DFT results

Q: What does HSE06@PBE give for orthorhombic ordered Ga0.75Al0.25N (Amm2) (+2% strain along the [010] axis, no transverse cell relaxation)?
A: The theoretical smallest valence-to-conduction band gap at the same k-point is 3.318 eV.
When Ga0.75Al0.25N (alloy, P63mc) is measured, the band gap is 3.95 eV (film, 106 nm, 300 K, spectroscopic ellipsometry).

Q: What does GGA-PBEsol give for trigonal Cd1 S1 Se1 Zn1 (P3m1)?
A: The theoretical smallest valence-to-conduction band gap at the same k-point is 0.961 eV.
As measured, Cd0.5Zn0.5S0.5Se0.5 (wurtzite, P63mc) has a band gap of 2.45 eV (film, 300 K, optical transmission).